First-principles data

compound	symmetry	case	expt.	method	remark	result
CuGaSeTe	Cc	-	-	MACE-MPA-0 (machine-learned potential)	-	compression modulus 51 GPa
Zn2PBr	P3m1	sheet, 2 layers	-	PBE+D3(BJ)	doubtful	valence band maximum below the vacuum level 4.0 eV
MgZn₅S₆	P3m1	point defect Se_S (site 4 of 6), 1 in 18	-	HSE06	-	calculated largest energy gap near the Fermi level 3.293 eV; calculated HOMO-LUMO gap 3.293 eV
Ti₂AuCu	P4mm	(110) face, 4.5 Å film	-	r²SCAN	-	electron work function 4.3 eV
MnBi2Se2Te2	P1	-	-	PBE+D3(BJ)	-	a-axis lattice constant 4.152 Å; b-axis lattice constant 4.163 Å; c 13.19 Å
HfTiNbN₃	Imm2	(010) face, 4.4 Å film	-	r²SCAN	-	calculated band gap 0.0 eV
Hf2Nb4B3C2	C2	-	-	LDA	doubtful: it includes the strain energy of another functional's geometry	formation energy -0.6 eV per atom
In₂PN	P-4m2	point defect Va_P×, 32-atom cell, from the pure elements	-	r²SCAN	doubtful: it includes the strain energy of another functional's geometry	formation energy E_f 1.4 eV
ordered Ge₀.₁Si₀.₉	R3m	point defect Bi_Ge, 1 in 4	-	AM05	-	calculated HOMO-LUMO gap 0.000 eV
α-GeSe	Pnma	two-dimensional (2D) nanosheet, 1 layer	GeSe (Pnma): smallest direct gap = 1.52 eV (nanostructure, 4 layers, diffuse reflectance)	HSE06	-	calculated lowest direct bandgap 1.592 eV
ordered Sn₀.₁Ge₀.₉	Cm	point defect Oᵢ×, 30-atom cell, Sn-rich	-	r²SCAN	doubtful: it includes the strain energy of another functional's geometry	formation energy E_f -1.5 eV
MgGeP₂	Pna2₁	(010) face, 16.3 Å film	-	PBE+D3(BJ)	doubtful: it includes the strain energy of another functional's geometry	surface energy γ 0.9 J m-2
YScAlN₃	Imm2	-	-	PBEsol	-	cell volume per atom 11 Å3/atom
MgCd2Te3	P3m1	(11-20) surface, 9.3 Å film	-	HSE06	-	calculated band gap 2.5 eV
rock-salt ZrC	Fm-3m	point defect P_C, 1 in 16	-	PBE	-	a-axis lattice constant 4.749 Å; average bond length at the dopant site (6 nearest neighbors) 2.488 Å; volume change per atom 2.542 %
ordered MgSn₀.₂₅Si₀.₇₅N₂	C2	point defect Mg_Si× (site 2 of 2), 32-atom cell, from the pure elements	-	PBE+D3(BJ)	doubtful: it includes the strain energy of another functional's geometry	formation energy E_f 5.1 eV
AlN	Fm-3m	(001) surface, 10.1 Å film	bulk AlN (hexagonal, P63mc): band gap = 6.0 eV	PBE0@PBE	-	calculated band gap 5.1 eV
ordered HfS₀.₅SeTe₀.₅	P3m1	point defect S_Se× (site 1 of 2), 24-atom cell	-	r2SCAN+rVV10+SOC	doubtful	density of states N(E) averaged over approximately E_F ± 0.4 eV 0.129 states/eV per atom
Pt₃CuAl₄	R3	point defect Au_Cu, 1 in 4	-	PBEsol	-	substitution energy -0.2 eV
RhCo	R-3m	(10-10) face, 3.8 Å film	-	r²SCAN	doubtful: it includes the strain energy of another functional's geometry	surface energy γ 2.4 J m-2
Fe₃CoPtNi	Amm2	(010) face, 5.6 Å film	-	r²SCAN	-	density of states N(E) averaged over approximately E_F ± 0.2 eV 0.842 states/eV per atom; spin polarization P close to the Fermi level -63.04 %; highest spin magnetic moment among all atomic sites 3.263 Bohr magnetons
WMoSi4	C2/m	(100) surface, 12.1 Å film	-	PBEsol	-	surface energy γ 2.6 J m-2
HfTiN2	P-3m1	(10-10) surface, 5.3 Å film	-	PBE	-	mean nearest-neighbour distance 2.099 Å; geometric slab thickness excluding atomic radii 3.847 Å; shortest interatomic distance 2.064 Å
GdSb	-	thin (001)-oriented layer, about 9 Å thick, with Lu for the outermost Gd	-	LDA	doubtful	density of states N(E) averaged over approximately E_F ± 0.2 eV 0.194 states/eV per atom; spin polarization P close to the Fermi level -30.26 %
In2PAs	I-42d	(110) surface, 4.2 Å film	-	PET-OMAD-S (machine-learned potential)	-	surface energy γ 0.5 J m-2
ordered LuSe₀.₅S₀.₅	P4/mmm	-	-	r²SCAN	-	compression modulus 101 GPa
ordered W₀.₅Mo₀.₅S₀.₅Te₁.₅	P3m1	point defect Mo_S×, 24-atom cell	-	rev-vdW-DF2	-	mean outward relaxation of the nearest neighbours around the defect -0.161 Å; maximum change in position of a host atom 0.183 Å
NiCuAl	P3m1	-	-	PBE	-	a-axis lattice constant 2.685 Å; c 6.040 Å; mass density 6.571 g cm⁻³; mean nearest-neighbour distance 2.490 Å; shortest interatomic distance 2.455 Å
LaB₂C₂	P4/mbm	-	-	PBEsol	-	density of states N(E) averaged over approximately E_F ± 0.4 eV 0.191 states/eV per atom
m-ZrO₂	-	(001) face, 10.4 Å film	-	PBEsol	-	mean nearest-neighbour distance 2.009 Å; geometric slab thickness excluding atomic radii 9.937 Å; shortest interatomic distance 1.956 Å
In₅N₂As₃	Cm	-	-	LDA	-	density of states N(E) averaged over approximately E_F ± 0.4 eV 0.158 states/eV per atom
ZrSnS₂Se₂	-	two-dimensional (2D) nanosheet	-	PBE	-	density of states N(E) averaged over approximately E_F ± 0.4 eV 0.145 states/eV per atom